Calculated properties

crystal  space group  case  functional  remark  result  observed
SeSn  Cmc2₁  -  HSE06  -  computed minimum direct band gap 1.109 eV  SeSn (orthorhombic layered Pmcn, Pnma): smallest direct gap 1.05 eV (300 K, polarised white-light reflection/transmission)
CsKNa₂Te₂  P4mm  -  r2SCAN  -  directionally averaged hole effective mass (harmonic mean) 1.036 m0  -
Hg2Zn3S4Se  I-4m2  -  HSE06  -  volume 22.8 Å³ per atom  -
LuAgSSe  R-3m  -  PBEsol  -  computed minimum direct band gap 1.427 eV  -
BeZnGeSiAs4  I-4  -  HSE03  -  computed minimum direct band gap 1.670 eV  -
wurtz-kesterite Ag₂S₄SiZn  -  -  HISS  -  volume 20.9 Å³ per atom  -
Cd₃Mn₃S₂Se₄  P-3m1  -  r2SCAN  not the ground state  stiffness matrix element C13 52.24 GPa; stiffness matrix element C33 125.7 GPa; stiffness matrix element C44 36.57 GPa; highest spin magnetic moment among all atomic sites 4.632 μ_B; Poisson's ratio (Voigt–Reuss–Hill average) 0.294; longitudinal wave speed c_L in a polycrystal 4.601 km/s  -
C₂NZr₃  I4/mmm  -  HISS  -  volume 12.5 Å³ per atom  -
Ba₂SeSr₂Te₇Ti₂  P1  -  HSE06  -  average distance from Te to the nearest atom 2.583 Å  -
Be3Hg2ZnS6  P3m1  -1.2% biaxial strain in the (0001) plane  PET-OMat-S (machine-learned potential)  -  energy difference ΔE with respect to the unstrained lattice 2.238 meV atom⁻¹; average of the two in-plane principal stresses (tension taken as positive) -1.515 GPa  -
OPRuY  P4/nmm  -  LDA  doubtful: it includes the strain energy of another functional's geometry  E_form -2.22 eV per atom  -
Pb₃Se₃SnTe  R3m  -  LDA  without LO-TO splitting  highest Γ-point phonon frequency 155 cm⁻¹  -
GaHfSe  P4/nmm  -  PBEsol  -  lowest zone-center optical phonon frequency (negative if imaginary) 84.90 cm⁻¹; ρ_ph(300 K) in the ab plane 18.07 μΩ cm; c-axis electron-phonon resistivity at room temperature 151.1 μΩ cm; EPC constant λ 0.503; electron mean free path λ (300 K) 6.848 nm  -
D03 Fe₃Ge  -  -  HSE06  -  magnetic moment 2.15 μB/atom  saturation moment per atom 1.323 μB (saturation magnetisation)
Cu4SnSb  P4/mmm  -  HISS+SOC  -  DOS within ~0.2 eV of E_F 0.226 states/eV per atom  -
Li₅Na₃Te₄  P-43m  -  HSE06+BSE  -  refractive index at λ = 589 nm from the Bethe–Salpeter equation 2.527  -
BaO₂Sr  Pbcm  SL with (m, n) = (2, 2)  HSE06  -  computed band gap E_g 4.01 eV  -
MgTlBi  F-43m  -  r2SCAN  -  computed minimum direct band gap 0.644 eV  -
MoPtRuW  Pmmm  -  HSE06  -  DOS within ~0.2 eV of E_F 0.425 states/eV per atom; average Fermi velocity 7.307 10⁵ m/s  -
SbNbO4  Cmc21  +0.8% biaxial strain in the (001) plane  HSEsol  -  computed minimum direct band gap 3.528 eV  unstrained SbNbO4 (Pna21): band gap 3.1 eV (powder, diffuse reflectance)
C₆MoNb₂TaTi₂  C2  -  PET-OMat-S (machine-learned potential)  -  incompressibility 289 GPa  -
AsHfP  P4/nmm  -  PET-OMat-S (machine-learned potential)  -  stiffness matrix element C44 30.24 GPa; Poisson's ratio (Voigt–Reuss–Hill average) 0.309; longitudinal wave speed c_L in a polycrystal 4.370 km/s; polycrystalline transverse sound velocity 2.296 km/s; elastic-constant Debye temperature T_D 294.3 K  -
ZrCo4Sn  F-43m  -  PBEsol  -  magnetic moment 0.51 μB/atom  -
BiMn₂  P4/nmm  -  SevenNet-l3i5 (machine-learned potential)  not the ground state  E_form 0.25 eV per atom  -